Simulation summary

With DFT (r2SCAN), we obtain for Ba3 Ca3 S1 Se5 (Cm) an average volume per atom of 30.6 Å3/atom. With HSE06+D3(BJ), we obtain for the titanium selenide TiSe₂ (P6₃mc) ((0001) biaxial strain, ε = +0.8%) an average volume per atom of 20.8 Å3/atom. Measurements on unstrained TiSe2 (P-3m1) find a volume of 21.60 Å³/atom (diffraction).